Formula & Space group & Case & Theory & Remark & Result & lab value \\
\hline
Zn$_3$Mg$_3$S$_2$Se$_4$ & P$\bar{4}$m2 & periodic 1/1 multilayer & PET-OMat-S (machine-learned potential) & - & polycrystalline shear modulus in the Voigt-Reuss-Hill approximation 21.88 GPa; VRH-averaged elastic modulus E 57.75 GPa; Hill-averaged Poisson ratio 0.320; aggregate compressional wave velocity V$_P$ 4.696 km/s; transverse sound velocity v$_t$ of the polycrystalline aggregate 2.419 km/s; Debye temperature (elastic) 279.5 K & - \\
lead hafnate & P4mm & - & GGA-PBE & - & CBM effective mass 0.30 m_e & - \\
Mo$_2$AsPO & P2/m & periodic 1/1 multilayer & DFT-LDA & - & volume per atom 16.5 A^3/atom & - \\
fcc tin & - & - & LAK & - & volume per atom 29.8 A^3/atom & Sn (I41/amd): volume = 27.05 Å³/atom (diffraction) \\
gallium(II) selenide & - & two-dimensional crystal, two monolayers stacked with a 180° twist, selenium over hollow sites & DFT-LDA & - & calculated bandgap energy 1.29 eV & - \\
Ga$_3$Al$_3$Sb$_2$As$_4$ & Pc & periodic 2/2 multilayer & GGA-PBE & - & average nearest-neighbor distance around Ga (CN = 4) 2.563 Å; average nearest-neighbor distance around Al (CN = 4) 2.558 Å & - \\
W$_2$S$_3$Se & P3m1 & - & GFN1-xTB (tight binding) & - & CBM effective mass 0.60 m_e & - \\
CdHgZn2S2Se2 & P3m1 & 3 + 3 superlattice & r²SCAN & - & CBM effective mass 0.12 m_e & - \\
Zn$_2$SSe & P$\bar{4}$m2 & - & GLLB-SC & - & calculated bandgap energy 2.63 eV & - \\
InGaO2 & - & sheet, two layers, turned 180°, O over In & GGA-PBE & doubtful & DOS within ~0.2 eV of E$_F$ 0.091 states/eV per atom & - \\
lead dibromide & - & two-dimensional crystal, 2L, θ = 180°, Br atop Pb & r²SCAN & - & ionisation energy 7.26 eV & - \\
HgCuLi$_2$Sb$_2$ & P3m1 & periodic 2/2 multilayer & GGA-PBEsol & - & DOS within ~0.4 eV of E$_F$ 0.288 states/eV per atom & - \\
Sn2ZrRuO6 & R3m & - & GGA-PBEsol & doubtful: it includes the strain energy of another functional's geometry & formation energy from the elements -1.73 eV/atom & - \\
TaAsP & P2/c & periodic 2/2 multilayer & PET-OMAD-S (machine-learned potential) & - & volume per atom 16.6 A^3/atom & - \\
Nb4CNO2 & R-3m & 1 + 1 superlattice & MACE-MPA-0 (machine-learned potential) & doubtful: it relaxed to a cell whose proportions differ from the given one's by over 8% & volume per atom 11.5 A^3/atom & - \\
Nb$_2$Y$_2$N$_4$SeS & P$\bar{6}$m2 & periodic 1/1 multilayer & GGA-PBE & doubtful: it includes the strain energy of another functional's geometry & formation energy from the elements -1.32 eV/atom & - \\
tantalum monocarbide & P$\bar{6}$2m & - & LAK & - & DOS within ~0.4 eV of E$_F$ 0.462 states/eV per atom & - \\
Cd₄TeSSe₂ & P3m1 & (2+2) SL & GGA-PBEsol & - & theoretical density 5.535 g/cm^3; avg. NN distance r$_{NN}$ 2.618 Å; length of lattice vector a 4.331 Å; unit-cell parameter c 28.34 Å; average nearest-neighbor distance around S (CN = 4) 2.576 Å; average nearest-neighbor distance around Te (CN = 4) 2.768 Å & - \\
PdNiPt$_2$Ge$_4$ & Pm & periodic 1/1 multilayer & DFT-LDA & - & volume per atom 15.2 A^3/atom & - \\
NiPdTe$_4$ & P2/m & - & PET-OMat-S (machine-learned potential) & - & volume per atom 24.1 A^3/atom & - \\
GeBiSbTe4 & - & sheet, two layers, turned 180°, Te over a deeper Te & HSE & doubtful & ionisation energy 5.44 eV & - \\
Ti2TaVMo2 & Pmma & 2 + 2 superlattice & PET-OMAD-S (machine-learned potential) & - & B$_0$ 171 GPa & - \\
Au$_2$RbCsTe$_2$ & P2/m & periodic 2/2 multilayer & GGA-PBEsol & - & theoretical density 6.474 g/cm^3; avg. NN distance r$_{NN}$ 2.957 Å; length of lattice vector a 7.238 Å; b-axis length 5.258 Å; unit-cell parameter c 11.69 Å; angle between the a and c axes of the conventional cell 90.16 deg & - \\
PtNi$_4$GeSi$_2$ & Pmm2 & periodic 2/2 multilayer & GGA-PBE & - & volume per atom 12.5 A^3/atom & - \\
GaAlSc$_4$N$_6$ & P4/nmm & periodic 2/2 multilayer & GGA-PBEsol & - & volume per atom 10.5 A^3/atom & - \\
Zn$_2$AgAuMg$_2$ & P$\bar{6}$m2 & - & MACE-MPA-0 (machine-learned potential) & - & volume per atom 17.6 A^3/atom & - \\
GaAlN$_2$ & Pmn2$_1$ & periodic 2/2 multilayer & HSE06@PBE & - & calculated bandgap energy 3.83 eV & - \\
RuFeBi$_2$O$_6$ & R3 & periodic 1/1 multilayer & WC & - & net magnetization 0.37 μB per atom & - \\
ZnBaNF & P4/nmm & - & GGA-PBE & - & formation energy from the elements -1.46 eV/atom & - \\
IrGaRe$_6$ & P4/mmm & periodic 1/1 multilayer & r²SCAN & - & theoretical density 19.60 g/cm^3; avg. NN distance r$_{NN}$ 2.728 Å; length of lattice vector a 3.882 Å; unit-cell parameter c 7.757 Å; average nearest-neighbor distance around Ir (CN = 12) 2.730 Å; average nearest-neighbor distance around Ga (CN = 12) 2.758 Å & - \\
Al$_2$In$_2$AsP$_2$Sb & Pm & - & GGA-PBEsol & - & hole effective mass m$_h$* harmonically averaged over directions 0.139 m_e & - \\
Re$_6$WMo & P$\bar{6}$m2 & periodic 1/1 multilayer & PET-OMAD-S (machine-learned potential) & - & C44 73.54 GPa; Hill-averaged Poisson ratio 0.374; aggregate compressional wave velocity V$_P$ 4.686 km/s; transverse sound velocity v$_t$ of the polycrystalline aggregate 2.099 km/s; Debye temperature (elastic) 286.8 K & - \\